compound  space group  system  functional  remark  result  experiment
Sc2GeSiO7  C2/m, monoclinic  C2/m site ordering, fraction of unlike pairs = 100%  LDA  doubtful: it includes the strain energy of another functional's geometry  energy relative to the Cm order 1.266 meV/atom  -
ThTi2O6  C2/c  -1% uniaxial strain along [010]  r2SCAN  -  mean electron mass 2.90 m_e  -
Ga3AlN4  P3m1  -  PBEsol  -  hole mass (harmonic mean over directions) 0.551 m_e  -
Li7MnAs4  P-42m, tetragonal  -  PBE  -  energy of formation -0.50 eV/atom  -
Ga3As2Sb  P3m1, trigonal  -  PBEsol  -  volume 24.6 Å³/atom  -
Mn6IrFeN2  Fm-3m  -  PBE+rVV10L  -  theoretical band gap 0.00 eV  -
YGa3  Pm-3m, cubic  -  PBEsol  -  Poisson's ratio (Hill average) 0.257; longitudinal speed of sound in a polycrystal 4.498 km/s; transverse speed of sound in a polycrystal 2.573 km/s; elastic Debye temperature 321.1 K  -
HfSiO4 (hafnium silicate)  P63mc, hexagonal  -  PBEsol  -  volume 23.4 Å³/atom  HfSiO4 (I41/amd): volume 10.73 Å³/atom (diffraction)
Y2Mn2S7  Fd-3m, cubic  ferromagnetic configuration  PBE+U  -  net moment 0.57 μB/atom  -
GeBi4Te7  P-3m1, trigonal  -  rVV10  -  energy of formation -0.21 eV/atom  formation enthalpy -191 kJ/mol, or -0.165 eV/atom (quantitative DTA)
FePtNi  P3m1, trigonal  -  PET-OMat-S (machine-learned potential)  -  elastic constant C44 68.22 GPa; Poisson's ratio (Hill average) 0.312; longitudinal speed of sound in a polycrystal 4.825 km/s; transverse speed of sound in a polycrystal 2.524 km/s; elastic Debye temperature 357.0 K  -
Ca2TiSnO6  I4/m, tetragonal  -  r2SCAN+rVV10  -  theoretical band gap 3.64 eV  -
ZnFe2Se4  Fd-3m, cubic  -  MACE-MPA-0 (machine-learned potential)  -  bulk modulus 59 GPa  -
Sc2InN3  I4/mmm, tetragonal  -1.5% uniaxial strain parallel to [001]  PBE  without LO-TO splitting  top optical phonon 578 cm-1  -
orthorhombic SiS2  Ibam  +0.8% biaxial strain in the (001) plane  r2SCAN+D4  -  mean electron mass 0.89 m_e  -
Mg2ZnO3  P-3m1  -0.5% biaxial strain in the (11-20) plane  WC  -  mean electron mass 0.31 m_e  -
ordered Hg0.5Mg0.5Se0.5Te0.5  Pmm2, orthorhombic  -  PBE  without LO-TO splitting  top optical phonon 257 cm-1  -
MgNi2P  Pnma, orthorhombic  ε = +1% along [001], all other strain components zero  PBE  -  theoretical band gap 0.00 eV  -
defect chalcopyrite cadmium gallium telluride  -  -  AM05  -  volume 32.2 Å³/atom  volume 31.32 Å³/atom (diffraction)
AgCrHfS4  P2/m, monoclinic  +1.6% uniaxial strain parallel to [100]  PBE  -  largest spin moment on one atom 2.646 μB  -
PtPd2  P-3m1, trigonal  cell parameters taken from PtNi2  PBE  -  density of states within about 0.2 eV of the Fermi level 1.399 states/eV per atom; mean Fermi velocity 4.069 10⁵ m/s  -
Ge2SiN4  Cc, monoclinic  -1.5% isotropic strain within the (001) plane  PBEsol  doubtful  energy relative to the unstrained cell 7.145 meV/atom  -
Ni4B3  C2/c  +1.5% biaxial strain in the (100) plane  PBEsol  -  theoretical band gap 0.00 eV  -
VTa2NbO8  Cmm2  -  PBEsol  -  lattice constant a 6.731 Å; lattice constant b 6.797 Å; lattice constant c 5.960 Å; density 7.719 g/cm³; mean distance to the nearest neighbour 1.995 Å; shortest distance from O to its first shell of neighbours 1.981 Å  -
Ag2InScF6  Fm-3m, cubic  -  PBEsol  -  volume 15.7 Å³/atom  -
PdNi  R-3m, rhombohedral  -  PBEsol  -  density of states within about 0.2 eV of the Fermi level 1.660 states/eV per atom; mean Fermi velocity 2.804 10⁵ m/s; spin polarisation near the Fermi level -77.76 %; largest spin moment on one atom 0.866 μB  -
InBN2  R3m, rhombohedral  -  TPSS  -  mean electron mass 0.14 m_e  -
ordered PbS0.5Se0.5  P4/mmm, tetragonal  +1% uniaxial strain parallel to [001]  BLYP  -  lowest optical phonon at the zone centre (negative if imaginary) -70.53 cm⁻¹  -
Na3AuCl4  I4/mmm, tetragonal  -  PET-OMat-S (machine-learned potential)  -  volume 22.7 Å³/atom  -
Mg2TlAl  F-43m, cubic  -  rSCAN  -  theoretical band gap 0.00 eV  -
W2N  P-31m  -  PBEsol  -  density of states within about 0.2 eV of the Fermi level 0.534 states/eV per atom  -
HfW2CN2  P-3m1, trigonal  -  MACE-MPA-0 (machine-learned potential)  -  bulk modulus 252 GPa  -